{"formula": "full-Heusler MnCo2Ge", "xc": "DFT (r2SCAN)", "net moment [μB per atom]": 1.25, "measured": "saturation moment per atom 1.232 μB"}
{"formula": "niobium", "case": "substitutional palladium, sublattice concentration 1/32", "xc": "MACE-MPA-0 (machine-learned potential)", "substitution energy [eV]": -0.86}
{"formula": "orthorhombic Pd4Te", "sg": "Fdd2, #43", "case": "(010) face, slab thickness = 9.9 Å", "xc": "mBEEF", "work function [eV]": 4.58}
{"formula": "Cu2Ni3Ge2", "sg": "R-3m", "xc": "DFT (PBEsol)", "density of states within about 0.4 eV of the Fermi level [states/eV per atom]": 0.468}
{"formula": "rhombohedral In4Ga2AlP7", "sg": "R3m, #160", "case": "cadmium at the indium position (site 3 of 4), sublattice concentration 1/12", "xc": "hybrid DFT (HSE06)", "computed gap between filled and empty levels [eV]": 0.000}
{"formula": "hexagonal SrPdP", "sg": "P-6m2, #187", "case": "(11-20) face, slab thickness = 10.2 Å", "xc": "DFT (PBEsol)", "surface energy [J/m²]": 1.17}
{"formula": "Zr2Cu2GeSiSb2", "sg": "P-4m2", "case": "neutral Si vacancy, 32-atom cell, from the pure elements", "xc": "hybrid DFT (HSE06)", "remark": "doubtful: it includes the strain energy of another functional's geometry", "defect formation energy [eV]": 1.72}
{"formula": "rhombohedral Zr3Ag3S8", "sg": "R-3m, #166", "case": "tin at the zirconium position, sublattice concentration 1/6", "xc": "HSE12s", "remark": "doubtful: the cells may differ in a second way, such as a distortion that only some of them made, so their differences needn't come from the stated change", "density of states within about 0.4 eV of the Fermi level [states/eV per atom]": 0.186}
{"formula": "tetragonal MgAuZn2", "sg": "I4/mmm, #139", "case": "(100) face, slab thickness = 8.1 Å", "xc": "hybrid DFT (HSE06)", "remark": "doubtful: it includes the strain energy of another functional's geometry", "surface energy [J/m²]": 1.01}
{"formula": "Zr2CoNiSb2", "sg": "I-42d", "case": "(110) surface, 8.5 Å film", "xc": "r2SCAN+rVV10", "work function [eV]": 4.19}
{"formula": "cubic Ni2CuSb", "sg": "Fm-3m, #225", "case": "(110) face, slab thickness = 4.2 Å", "xc": "hybrid DFT (HSE06)", "density of states within about 0.2 eV of the Fermi level [states/eV per atom]": 0.537}
{"formula": "monoclinic YSc5S6", "sg": "C2/m, #12", "xc": "BEEF-vdW", "density of states within about 0.4 eV of the Fermi level [states/eV per atom]": 0.565}
{"formula": "tetragonal BaAu2InSn", "sg": "P4/nmm, #129", "case": "(110) face, slab thickness = 7.3 Å", "xc": "r2SCAN+SOC", "density of states within about 0.2 eV of the Fermi level [states/eV per atom]": 0.593}
{"formula": "beta-KP2BiSe6", "case": "tin at the bismuth position, sublattice concentration 1/4", "xc": "hybrid DFT (HSE06)", "computed widest gap near the Fermi level [eV]": 1.833, "computed gap between filled and empty levels [eV]": 0.642, "net spin moment of the cell [μB]": 1, "largest spin moment on one atom [μB]": 0.168}
{"formula": "TaNbCu2Al2", "sg": "Amm2", "xc": "DFT (r2SCAN)", "remark": "doubtful: the average over energy may be far from the value at the Fermi level itself, and can even change the other way", "density of states within about 0.4 eV of the Fermi level [states/eV per atom]": 0.653}
{"formula": "monoclinic IrTe5", "sg": "C2/m, #12", "case": "(010) face, slab thickness = 6.1 Å", "xc": "DFT (PBEsol)", "density of states within about 0.2 eV of the Fermi level [states/eV per atom]": 0.537}
{"formula": "tetragonal Sc6AlSn", "sg": "P4/mmm, #123", "case": "lead at the tin position, sublattice concentration 1/4", "xc": "hybrid DFT (HSE06)", "density of states within about 0.4 eV of the Fermi level [states/eV per atom]": 1.229}
{"formula": "Ba2WO3F4", "sg": "Cc", "xc": "DFT-LDA", "remark": "doubtful: it includes the strain energy of another functional's geometry", "energy of formation [eV per atom]": -3.70}
{"formula": "HfTi2C", "sg": "Cmmm", "case": "neutral O interstitial, 36-atom cell", "xc": "SG4", "density of states within about 0.4 eV of the Fermi level [states/eV per atom]": 0.786}
{"formula": "Ta2W9Mo", "sg": "P-3m1", "xc": "DFT (r2SCAN)", "density of states within about 0.4 eV of the Fermi level [states/eV per atom]": 0.374}
{"formula": "tetragonal Ti2WRu", "sg": "P4/mmm, #123", "case": "(110) face, slab thickness = 4.3 Å", "xc": "optB88-vdW", "computed band gap [eV]": 0.00}
{"formula": "rhombohedral CoRhF6", "sg": "R-3, #148", "xc": "hybrid DFT (HSE06)", "remark": "doubtful", "computed band gap [eV]": 0.35}
{"formula": "Ba2CoB2O6", "sg": "C2/m", "case": "(100) surface, 8.3 Å film", "xc": "DFT (r2SCAN)", "remark": "not the ground state", "largest spin moment on one atom [μB]": 2.620}
{"formula": "Ti4Co3IrGe4", "sg": "Pm", "xc": "PET-OMat-S (machine-learned potential)", "energy of formation [eV per atom]": -0.64}